PBEsol run on ZrMoN2 (space group R-3), scandium incorporated on the zirconium sublattice (ScZr) (site 2 of 2), 1 in 12 finished: mean density of states in a window of roughly ±0.4 eV centred on EF = 0.309 states/eV per atom
PBEsol run on BeHgS2 (space group P-4m2), silver incorporated on the mercury sublattice (AgHg), 1 in 8 finished: substitution energy E_sub = 0.6 eV
PBEsol run on Sr4HfO6 (space group R-3c), neutral H interstitial, 44-atom cell (remark: doubtful) finished: total magnetic moment per cell = 0.984 μ_B
HSE06 run on Ni2AuIn2 (space group P4/mbm), mercury incorporated on the indium sublattice (HgIn), 1 in 12 finished: substitution energy E_sub = 0.9 eV
HSE06 run on CdHg7S3Te5 (space group P1), phosphorus incorporated on the tellurium sublattice (PTe) (site 1 of 5), 1 in 10 finished: calculated electronic gap between occupied and empty levels = 0.000 eV
PBEsol+DMFT run on Ti3In2 (space group R-3m), (10-11) surface, 3.9 Å film finished: largest long-lived d-shell local moment in the paramagnetic state = 0.590 μ_B, instantaneous d-shell moment (maximum over sites) = 1.772 μ_B, quasiparticle mass enhancement = 1.550
MACE-MPA-0 (machine-learned potential) run on scheelite-type BaWO4, (001) surface, 6.3 Å film finished: surface energy σ = 0.4 J m-2
LDA run on Rb2PdCl3I (space group Amm2), neutral vacant rubidium site (VRb), 28-atom cell, from the pure elements (remark: doubtful: it includes the strain energy of another functional's geometry) finished: formation energy E_f = 4.6 eV
r²SCAN run on YbPb3, (111) film, about 8 Å thick finished: electron work function = 3.7 eV
r²SCAN run on Ru5Si3 (space group P63/mcm), neutral Si-on-Ru antisite (14-fold site), 32-atom cell finished: mean density of states in a window of roughly ±0.4 eV centred on EF = 0.565 states/eV per atom
rev-vdW-DF2 run on InS (space group R-3m) finished: average volume per atom = 27 Å³/atom [observed: InS (Pnnm): volume 23.29 Å³/atom (diffraction)]
r²SCAN-L run on Ta2RuSi2 (space group C2/m), (001) surface, 7.9 Å film finished: mean density of states in a window of roughly ±0.2 eV centred on EF = 0.872 states/eV per atom
r²SCAN+rVV10 run on Ta5Mn4Rh (space group P4/mmm), (101) surface, 11.8 Å film (remark: doubtful: it includes the strain energy of another functional's geometry) finished: surface energy σ = 3.0 J m-2
AM05 run on Co5Ni2, slab cut parallel to the (001) plane, about 11 Å thick ({210} on the underlying cubic axes) finished: magnetic moment per atom = 1.4 μ_B/atom
r²SCAN+SOC run on Hf5ZrAl2C2 (space group Amm2) (remark: doubtful: it includes the strain energy of another functional's geometry) finished: mixing energy relative to Zr3AlC and Hf3AlC in the Cmcm structure = 0.166 meV/atom
HSE06 run on MoTlOI4 (space group C2), 2D sheet, 1 layer (remark: not the ground state) finished: ionization energy = 6.3 eV
r²SCAN+rVV10 run on Sr2Au3Al6 (space group P31m) finished: mean density of states in a window of roughly ±0.4 eV centred on EF = 0.390 states/eV per atom
PBEsol run on CaPdAu (space group C2/m), neutral vacant calcium site (VCa), 36-atom cell, from the pure elements finished: formation energy E_f = 1.8 eV
PET-OMAD-S (machine-learned potential) run on Sc8P4SeS3 (space group Fmm2) finished: Voigt–Reuss–Hill shear modulus = 62.63 GPa, E_Hill = 155.3 GPa, highest Γ-point phonon frequency of the simulation cell = 374.5 cm^-1, mixing energy relative to Sc2PSe and Sc2PS in the Pmmn structure = 3.356 meV/atom, ν_VRH = 0.240, polycrystalline longitudinal elastic wave velocity vl = 6.926 km/s
PBEsol run on Mn5Fe (space group P1) finished: average volume per atom = 10 Å³/atom
r²SCAN-L run on Hf2Ti2N (space group Cmmm) finished: mean density of states in a window of roughly ±0.4 eV centred on EF = 0.809 states/eV per atom
GAM run on Sb6S4Se2Te3, neutral vacant antimony site (VSb) (site 5 of 6) in a sheet, 30-atom cell (remark: doubtful) finished: electron work function = 4.4 eV
vdW-DF2 run on Y6PdNi (space group Pmc21) finished: calculated electronic gap between occupied and empty levels = 0.000 eV
r²SCAN run on Hg2Zn2S3Se (space group Cm) finished: average volume per atom = 23 Å³/atom
r²SCAN run on D019 Fe3Ge, palladium incorporated on the germanium sublattice (PdGe), 1 in 6 finished: substitution energy E_sub = 0.5 eV
r²SCAN run on Au6GeBi2 (space group P-3m1), (0001) surface, 5.8 Å film (remark: doubtful) finished: mean density of states in a window of roughly ±0.2 eV centred on EF = 0.350 states/eV per atom
WC run on Y3Zn2Ga (space group P4/mmm), (110) surface, 7.5 Å film finished: electron work function = 3.0 eV
r²SCAN+SOC run on Y2Ga2Se (space group R-3m), S substituting for Se, 1 in 7 finished: mean density of states in a window of roughly ±0.4 eV centred on EF = 0.217 states/eV per atom
PBEsol run on PtAg8 (space group I4/mmm) finished: mean density of states in a window of roughly ±0.4 eV centred on EF = 0.262 states/eV per atom
r²SCAN+SOC run on Sr2YRh4Sb3 (space group P-4m2), neutral vacant strontium site (VSr), 30-atom cell, from the pure elements (remark: doubtful: it includes the strain energy of another functional's geometry) finished: formation energy E_f = 3.1 eV
PBEsol run on Ir2Co5 (space group C2/m), (001) surface, 5.6 Å film finished: surface energy σ = 3.0 J m-2
PBEsol run on Ta2GaC MAX phase (space group P63/mmc), Li substituting for Ga, 1 in 8 finished: mean density of states in a window of roughly ±0.4 eV centred on EF = 0.346 states/eV per atom